At the DFT (PBEsol) level, BaMg2P2 [P-3m1] (+2.25% biaxial strain in the (0001) plane) shows a unit-cell edge length a of 4.439 angstrom, a unit cell dimension c of 7.402 angstrom, a density ρ of 3.258 g/cm^3, a ⟨d_NN⟩ of 2.742 angstrom, a min. Ba–1NN distance of 3.260 angstrom and a maximum first-shell bond length around barium of 3.260 angstrom. In experiments on unstrained BaMg2P2 (P-3m1), a = 4.367 Å (powder, Guinier X-ray diffraction).